DFT results

[GGA-PBEsol] BaIrGeO₆ (space group P312, No. 149), -1% biaxial strain in the (0001) plane (remark: doubtful): energy relative to the unstrained structure = 2.343 meV/atom, mean in-plane stress σ∥ (positive = tensile) = -2.530 GPa
[GGA-PBEsol] Ag₄Hf₂Se₅S (space group Pm, No. 6): mean atomic volume = 24.6 Å³ per atom
[GGA-PBEsol] VCrFe4Pt18 (space group I4/mmm), -1.6% biaxial strain in the (001) plane (remark: not the ground state): net spin moment = 0.88 μ_B/atom
[r²SCAN] AmOBr, two-dimensional (2D) nanosheet, +1.5% biaxial strain in its plane: net spin moment = 2.00 μ_B/atom
[GGA-PBEsol] BaCoSe₂O₈ (space group R3̄, No. 148), spins 120° spiral: maximum local spin moment = 2.467 Bohr magnetons, ΔE with respect to the parallel-spin start = 2.681 meV per Co atom
[DFT-LDA] Xe (space group Fm-3m), at 4 GPa: C44 = 17.70 GPa, ν (Hill average) = 0.307
[r²SCAN] NiAu2 (space group C2/m), at 8 GPa: net spin moment = 0.19 μ_B/atom
[M06-SX] MgZn₅Se₂Te₄ (space group P3m1, No. 156): calculated minimum direct band gap = 1.756 eV
[DFT-LDA] CdCu₇O₈ (space group P3m1, No. 156): average DOS within approximately ±0.4 eV of the Fermi level = 1.043 states/eV per atom
[mBEEF] YSi2 (space group P6/mmm), -1% uniaxial strain along [0001]: mean atomic volume = 18.7 Å³ per atom [experiment: unstrained YSi2 (P6/mmm): volume 17.71 Å³/atom (diffraction)]
[optB88-vdW] Fe₄Co₅ (space group I4/mmm, No. 139): net spin moment = 2.11 μ_B/atom
[GGA-PBEsol] Hg₂MgZnSe₄ (space group Ama2, No. 40): mean atomic volume = 26.5 Å³ per atom
[AM05] MnFePtNi (space group Pmmm) (remark: doubtful): mean carrier speed at the Fermi energy = 2.677 10⁵ m/s
[HSE] CoTi2S4 (space group C2/m), at 6 GPa: average DOS within approximately ±0.2 eV of the Fermi level = 0.322 states/eV per atom
[GGA-PBEsol] VF₃Cl (space group Pm3̄m, No. 221): mean atomic volume = 12.0 Å³ per atom
[r²SCAN] Ca₂Sr₂SiGe (space group P4̄m2, No. 115): compression modulus = 34 GPa
[r²SCAN] IrNTe (space group P21/c): compression modulus = 191 GPa
[r2SCAN+D3(BJ)] C₂H₄FNO (space group P1̄, No. 2): length of lattice vector b = 5.040 angstrom, density = 1.680 g/cc, nearest-neighbor distance averaged over all atoms = 1.139 angstrom [experiment: a = 5.103, b = 5.343, c = 6.901 Å (X-ray diffraction, on the paper's own axes)]
[PET-OMAD-S (machine-learned potential)] Lu₂Sc₃GaN₆ (space group Pm, No. 6): mean atomic volume = 11.4 Å³ per atom
[r²SCAN] Fe6C3N2 (space group R-3m), at 6 GPa: average DOS within approximately ±0.4 eV of the Fermi level = 0.758 states/eV per atom
[PET-MAD-S 1.6 (machine-learned potential)] Ca₂Au₂Cd₃ (space group C2/m, No. 12): Voigt–Reuss–Hill shear modulus = 21.78 GPa, VRH-averaged elastic modulus E = 57.87 GPa, ν (Hill average) = 0.329, polycrystalline longitudinal sound velocity = 3.214 km/s, shear sound speed (polycrystalline) = 1.624 km/s, elastic Debye temperature θD = 189.8 K
[r²SCAN] Mg2Ir3Ga (space group R-3m), on the lattice of Mg2Co3Ga: average DOS within approximately ±0.2 eV of the Fermi level = 0.972 states/eV per atom, Voigt–Reuss–Hill shear modulus = 61.38 GPa, VRH-averaged elastic modulus E = 173.5 GPa, C11 = 541.9 GPa, C12 = 431.8 GPa, C13 = 209.8 GPa
[HSE] Ba₄Sr₃MgGe₄ (space group Pm, No. 6): density = 4.491 g/cc, nearest-neighbor distance averaged over all atoms = 3.230 angstrom, unit-cell edge length a = 8.514 angstrom, length of lattice vector b = 5.125 angstrom, cell length c = 9.553 angstrom, cell angle beta (conventional cell) = 91.69 degrees
[MACE-MPA-0 (machine-learned potential)] YVO4 (space group I41/amd): mean atomic volume = 13.9 Å³ per atom [experiment: volume 13.28 Å³/atom (diffraction)]